DFT results

BeGeF₄ [P1̄] was studied in r2SCAN+rVV10, where its V/N equals 13 Å^3/atom.
Within DFT (r2SCAN), Cs2LiVO4 [F-43m] is found to have an enthalpy of formation of -2.4 eV atom⁻¹.
Within DFT (r2SCAN), Gd₃MgH₄ [P4/mmm] is found to have a theoretical density of 6.32 g/cm³, a decomposition energy (negative if stable) of 30 meV per atom, an atomization energy per atom of 3.44 eV atom⁻¹ and a density of states at the Fermi energy of 0.40 per eV per atom.
CuScP₂Se₆ [P31c] was studied in DFT-PBE, where its theoretical density equals 3.82 g/cm³, its decomposition energy (negative if stable) equals -14 meV per atom and its atomization energy per atom equals 3.55 eV atom⁻¹.
Within DFT (r2SCAN), WN₂ [P6₃/mmc] is found to have a G of 240.6 GPa and a tensile modulus of 595 GPa.
LiMn₂InO₄ [Cmmm] was studied in r2SCAN+U, where its maximum magnetic moment on an individual atom equals 4.26 Bohr magnetons, its spontaneous magnetization equals 0.00 T and its energy gain of the FM state over the most stable alternative spin configuration equals -53 meV per magnetic atom.
LaFeMoO6 [P21/m] was studied in DFT (r2SCAN), where its calculated electronic band gap equals 1.4 eV.
Lu₂Pd₄ZnIn [P4/mmm] was studied in DFT-PBE, where its magnetic moment per atom equals 0.0 μ_B/atom.
Within r2SCAN+rVV10, KBiP₂S₆ [P2₁] is found to have a V/N of 24 Å^3/atom. As measured, it has a volume of 24.25 Å³/atom (293 K, diffraction).
BP [P3̄m1] was studied in DFT (r2SCAN), where its B_0 equals 167 GPa. Experiment gives BP (F-43m) a bulk modulus of 172 GPa.
DyRh2In [Fm-3m] was studied in DFT-PBE (remark: 4f moments left out), where its magnetic moment per atom equals 0.0 μ_B/atom.
Ti₃Ta₅V₁₆ [P4̄3m] was studied in DFT (r2SCAN) (remark: the magnetic order is undecided), where its maximum magnetic moment on an individual atom equals 0.20 Bohr magnetons, its spontaneous magnetization equals 0.15 T, its Fermi-level spin polarization magnitude equals 33 % and its energy gain of the FM state over the most stable alternative spin configuration equals 2 meV per magnetic atom.
Within DFT (r2SCAN), SrLu₂TiO₆ [P2₁] is found to have an enthalpy of formation of -3.6 eV atom⁻¹.
ScHfWReC₄ [P3m1] was studied in DFT (r2SCAN), where its enthalpy of formation equals -0.5 eV atom⁻¹.
Within DFT (r2SCAN), Rb₂AuAs [Cmcm] is found to have a V/N of 33 Å^3/atom.
Within DFT (r2SCAN), Cs₂GdInO₄ [P2₁] is found to have a theoretical density of 5.48 g/cm³, a decomposition energy (negative if stable) of 45 meV per atom and an atomization energy per atom of 4.60 eV atom⁻¹.
Within DFT (r2SCAN), CaMg₃SiN₄ [I4₁/a] is found to have a B_0 of 129 GPa.
TeSeO3 [Pnma] was studied in DFT (r2SCAN), where its enthalpy of formation equals -0.6 eV atom⁻¹.
Within r2SCAN+rVV10, La₁₀Ru₅Cl₄ [C2/m] is found to have a magnetic moment per atom of 0.0 μ_B/atom.
TlPaF₆ [P6₃/mmc] was studied in DFT (r2SCAN), where its magnetic moment per atom equals 0.0 μ_B/atom.
Within r2SCAN+U+rVV10, V₂F₇ [Pna2₁] is found to have a maximum altermagnetic spin splitting of 0.10 eV, an average altermagnetic spin splitting of 0.016 eV and an altermagnetic (AM) stabilisation energy ΔE = min(E_non-AM) − min(E_AM) of 0.2 meV per magnetic atom.
Within r2SCAN+U, Li₄Ni₃Fe₄O₁₁ [Cm] is found to have an enthalpy of formation of -1.7 eV atom⁻¹.
Within DFT-PBE, Cs₃TeI [Pnma] is found to have an enthalpy of formation of -1.2 eV atom⁻¹.
K₃P [P6₃cm] was studied in HSEsol, where its enthalpy of formation equals -0.3 eV atom⁻¹.